K2NiF4-type MoSr2O4, 4 GPa by DFT-PBEsol -> a-axis length 3.850 Å, c-axis lattice parameter 12.71 Å, mass per unit volume 5.908 g/cm³, mean nearest-neighbor separation 2.100 Å, shortest center-to-vertex distance in the O coordination polyhedron 1.925 Å, longest O–X distance (X = first-shell neighbor) 2.088 Å; vs measured: MoSr2O4 (I4/mmm) at ambient pressure: a = 3.918, c = 12.854 Å (powder X-ray diffraction)
MgEu2O3 (Immm), biaxial ε_∥ = -2.4%, (010) plane by DFT-PBEsol -> a-axis length 3.204 Å, lattice parameter b 4.922 Å, c-axis lattice parameter 9.990 Å, mass per unit volume 7.933 g/cm³, mean nearest-neighbor separation 2.233 Å, shortest center-to-vertex distance in the Eu coordination polyhedron 2.335 Å
CuS2 (Pnnm) by PBE+D3(BJ) -> a-axis length 4.669 Å, lattice parameter b 5.776 Å, c-axis lattice parameter 3.546 Å, mass per unit volume 4.434 g/cm³, mean nearest-neighbor separation 2.155 Å, closest interatomic contact involving copper 2.417 Å; vs measured: CuS2 (pyrite type, Pa-3): density 4.24 g/cm³
PdCoSi2 (P21), uniaxially strained by +3% along [010] by DFT-PBEsol -> a-axis length 4.548 Å, lattice parameter b 4.750 Å, c-axis lattice parameter 4.547 Å, mass per unit volume 7.493 g/cm³, mean nearest-neighbor separation 2.379 Å, shortest center-to-vertex distance in the Si coordination polyhedron 2.357 Å
SnSi4C5 (I-4m2), biaxial ε_∥ = -0.75%, (001) plane by DFT-PBE -> a-axis length 3.164 Å, c-axis lattice parameter 22.82 Å, mass per unit volume 4.233 g/cm³, mean nearest-neighbor separation 1.927 Å, shortest center-to-vertex distance in the C coordination polyhedron 1.892 Å, longest C–X distance (X = first-shell neighbor) 2.131 Å
willemite-II Si3N4, biaxial ε_∥ = -1%, (111) plane by DFT-PBE -> a-axis length 6.454 Å, mass per unit volume 3.466 g/cm³, mean nearest-neighbor separation 1.744 Å, shortest center-to-vertex distance in the Si coordination polyhedron 1.742 Å, longest Si–X distance (X = first-shell neighbor) 1.752 Å, strain component in the direction normal to (111) 0.437 %; vs measured: unstrained Si3N4 (β, P63/m): density 3.2 g/cm³ (whisker)
Si5C4Ge (R3m) by rev-vdW-DF2 -> a-axis length 2.895 Å, c-axis lattice parameter 51.38 Å, mass per unit volume 3.489 g/cm³, mean nearest-neighbor separation 1.901 Å
Ti2HfPb3O9 (Cmmm), 6 GPa by DFT-r2SCAN -> a-axis length 5.597 Å, lattice parameter b 16.78 Å, c-axis lattice parameter 3.980 Å, mass per unit volume 9.239 g/cm³, mean nearest-neighbor separation 2.085 Å, shortest center-to-vertex distance in the O coordination polyhedron 1.904 Å